Computed values

Task: estimate the DFT-PBEsol result for Pd2Co (Cmcm, orthorhombic) (remark: without LO-TO splitting).
Answer: highest zone-center phonon 240 cm⁻¹

Q: What does PET-OMat-S (machine-learned potential) give for Ni3CaSiGe3O12 (R-3, rhombohedral)?
A: The shear modulus (Hill average) is 114.2 GPa, the Young's modulus (Hill average) is 288.2 GPa, the elastic constant C11 is 352.4 GPa, the elastic constant C12 is 132.7 GPa, the elastic constant C13 is 118.6 GPa and the elastic constant C33 is 372.3 GPa.

Q: What does DFT-PBEsol give for InCs2Br5 (P4/mmm, tetragonal) (remark: doubtful)?
A: The hole mass (harmonic mean over directions) is 1.117 m_e.

Q: What does PET-OMat-S (machine-learned potential) give for Ir3Cr (Pm-3m, cubic) ([110], [001] shear strain component = +0.75%)?
A: The energy relative to the unstrained cell is 0.636 meV/atom and the shear stress is 1.935 GPa.

Task: estimate the DFT (LDA) result for Ag2ZnGeS4 (I-42m).
Answer: electron effective mass 0.10 electron masses

Q: What does DFT (r2SCAN) give for Pd3Ru (Pm-3m, cubic)?
A: The formation energy is 0.23 eV per atom.

Task: estimate the r2SCAN+D3(BJ) result for selenium trioxide (P-421c, tetragonal) (at 2 GPa).
Answer: lattice constant a 9.419 Å, lattice constant c 4.833 Å, density 3.934 g/cm³, mean distance to the nearest neighbour 1.639 Å, shortest distance from Se to its first shell of neighbours 1.587 Å and longest distance from Se to its first shell of neighbours 1.593 Å
When SeO3 (P-421c) at ambient pressure is measured, a = 9.636, c = 5.28 Å (diffraction). When SeO3 (tetragonal, P-421c) at ambient pressure is measured, the density is 3.44 g/cm³ (298 K).

Task: estimate the MGGAC result for ScYSe3 (P21/m).
Answer: electron effective mass 0.92 electron masses